{"compound": "barium copper silver oxide (Ba3Cu2AgO6)", "space_group": "C2/m", "method": "r2SCAN+rVV10", "volume [Å³/atom]": 15.4}
{"compound": "magnesium selenide (MgSe2)", "space_group": "Pnnm", "method": "DFT-LDA", "volume [Å³/atom]": 22.1}
{"compound": "lithium lead fluoride (Li2PbF6)", "space_group": "P-31m", "method": "r2SCAN meta-GGA", "volume [Å³/atom]": 11.2}
{"compound": "BrCl3CsNbO", "space_group": "P1", "method": "r2SCAN-L", "volume [Å³/atom]": 28.0}
{"compound": "silver indium telluride (AgInTe2)", "space_group": "R3m", "lab value": "AgInTe2 (I-42d): volume = 33.02 Å³/atom (diffraction)", "method": "HSE06 hybrid DFT", "volume [Å³/atom]": 34.4}
{"compound": "LuInC3N6", "space_group": "R3", "method": "r2SCAN meta-GGA", "volume [Å³/atom]": 14.6}
{"compound": "calcium tin nitride (CaSn2N2)", "space_group": "R-3m", "method": "r2SCAN+D3(BJ)", "volume [Å³/atom]": 18.1}
{"compound": "vanadium iridium antimonide (VIrSb)", "space_group": "F-43m", "system": "at a pressure of 2.5 GPa", "method": "r2SCAN+rVV10", "volume [Å³/atom]": 18.3}